| Formula | Space group | System | Method | Remark | Result | measured |
|---|---|---|---|---|---|---|
| θ-Al$_2$Cu | I4/mcm, tetragonal | - | revTPSS | - | ΔE$_f$ -0.16 eV/atom | formation enthalpy = -9.75 kcal/mol (298 K) |
| green phase BaDy$_{2}$CuO$_{5}$ | - | structure relaxed with r2SCAN+D3 | PBEsol+U | on the structure from r²SCAN+D3, of the electrons alone, at long wavelengths | RI 2.29; birefringence magnitude 0.168 | - |
| α-Sm | R-3m, rhombohedral | - | r²SCAN0 | perhaps far from converged in the k-mesh | θ$_D$ 192 K | Debye temperature = 169 K (calorimetric) |
| C40 NbSi2 | P6222 | - | MACE-MPA-0 (a learned potential that was trained on PBE), at its own relaxed structure and not DFT's | - | average volume per atom 14.7 A^3/atom | volume = 14.60 Å³/atom (diffraction) |
| K$_4$GeP$_4$S$_{12}$ | C2/c, monoclinic | structure relaxed with r2SCAN+rVV10 | LC-ωPBE | - | theoretical bandgap 8.16 eV | K4GeP4S12 (monoclinic): band gap = 3.0 eV (single crystal) |
| Sn$_2$Mn | I4/mcm, tetragonal | - | BEEF-vdW | - | average volume per atom 21.1 A^3/atom | volume = 20.13 Å³/atom (diffraction) |
| Er | P63/mmc | - | vdW-DF2 | - | G$_{iso}$ 27.4 GPa; isotropic Young's modulus 68.3 GPa; effective isotropic Poisson ratio 0.246; c$_{11}$ 81.1 GPa; c$_{12}$ 26.8 GPa; c$_{13}$ 25.2 GPa | shear modulus = 29.6 GPa (hcp), Young's modulus = 73 GPa, Poisson's ratio = 0.237 (polycrystal, 295 K), C11 = 83.67 GPa (hcp, 300 K), C12 = 30.5 GPa (hcp, single crystal, 298 K, adiabatic), C13 = 22.6 GPa (single crystal) |
| Os | P63/mmc | - | BEEF-vdW | - | average volume per atom 14.3 A^3/atom | volume = 13.98 Å³/atom (diffraction) |
| gamma-Ni$_{31}$Si$_{12}$ | - | - | PBE0 | - | ΔE$_f$ -0.47 eV/atom | formation enthalpy = -1850 kJ/mol |
| C15 Al$_2$Gd | - | - | rVV10 | - | c$_{33}$ 167 GPa; c$_{44}$ 59.9 GPa; c$_{66}$ 59.9 GPa | C44 = 64.61 GPa (4 K, measured elastic constants) |
| SeCl$_4$ | C2/c, monoclinic | - | BLYP | it relaxed far from the starting structure | ΔE$_f$ -0.34 eV/atom | formation enthalpy = -188.7 kJ/mol (monoclinic, 298 K) |
| CaMn2O4 | Pbcm | - | BEEF-vdW | - | μ$_{spin}$(Mn) 3.12 μB | ordered moment = 3.6 μB (orthorhombic, for Mn, 4.2 K) |
| Heusler SnVFe$_2$ | - | - | vdW-DF2 | - | a 6.157 Å | a = 5.959 Å (diffraction) |
| spinel CoCr2O4 | Fd-3m | - | r²SCAN | - | net magnetization 0.00 μB/atom | saturation moment per atom = 0.0257 μB (spinel, 4 K) |
| antifluorite K$_2$Te | - | - | optB86b-vdW | - | a 8.112 Å | a = 8.168 Å (antifluorite) |
| Sc$_5$Ge$_3$ | P6$_3$/mcm, hexagonal | - | HSEsol | - | ΔE$_f$ -0.96 eV/atom | - |